Calculated properties

| formula | space group | system | experiment | theory | result |
|---|---|---|---|---|---|
| orthorhombic RbLi2BrCl2 | No. 71 | -1.6% [010] uniaxial strain | - | N12-SX | calculated direct band gap 6.213 eV |
| MgC2 | P42/mnm | +0.75% biaxial strain in the (110) plane | - | AM05 | calculated direct band gap 2.975 eV |
| rhombohedral ZnSe | No. 160 | - | ZnSe (cubic, F-43m): band gap 2.67 eV (300 K) | GGA-PBEsol | calculated direct band gap 1.267 eV |
| rhombohedral Na3Ag3Bi2 | No. 166 | - | - | GW (G0W0 from r2SCAN) | calculated direct band gap 0.721 eV; median energy of optical excitations 2.036 eV |
| trigonal Cd4OTe3 | No. 156 | - | - | HSE | calculated direct band gap 0.444 eV; harmonic mean of the directional hole effective masses 0.224 mₑ |
| Ba2BiTaO6 | C2/m | +0.75% uniaxial strain along [001] | Ba2BiTaO6 (R-3): band gap 3.2 eV (film, 40 nm, optical absorption) | GW (G0W0 from HSE06) | calculated direct band gap 3.825 eV; median energy of optical excitations 8.303 eV |
| trigonal Be4CdSe5 | No. 156 | - | - | HSE | calculated direct band gap 1.820 eV; harmonic mean of the directional hole effective masses 0.560 mₑ |
| cubic Li3AsO4 | No. 218 | +1.5% biaxial strain parallel to (001) | - | PBE0-1/3 | calculated direct band gap 7.546 eV; median energy of optical excitations 13.94 eV |
| monoclinic Ga8Te5Se3 | No. 6 | ordered Pm structure with 36% unlike-atom pairs | - | HSE06+D3 | calculated direct band gap 1.208 eV |
| ZnGaAlS4 | I-4 | at 2 GPa | - | GGA-PBEsol | calculated direct band gap 2.942 eV |
| ScSbSe3 | P21/m | -0.8% biaxial strain in the (001) plane | - | DFT-LDA | calculated direct band gap 0.799 eV |
| Ba2HfOS3 | Immm | -1% biaxial strain in the (001) plane | - | HSE | calculated direct band gap 2.563 eV; strain energy 3.320 meV atom⁻¹; half-trace of the in-plane stress tensor (compression negative) -2.108 GPa |
| cubic KBiN2 | No. 227 | in the KTaN2 lattice | - | HSE | calculated direct band gap 0.494 eV |
| orthorhombic Y5N3O3 | No. 25 | - | - | GGA-PBEsol | calculated direct band gap 2.378 eV |
| monoclinic RuO4 | No. 15 | +0.75% [100] uniaxial strain | - | HSE06+D3(BJ) | calculated direct band gap 3.574 eV; median energy of optical excitations 6.327 eV |
| tetragonal GeSiO4 | No. 109 | +3% biaxial strain parallel to (001) | - | QSGW | calculated direct band gap 6.813 eV |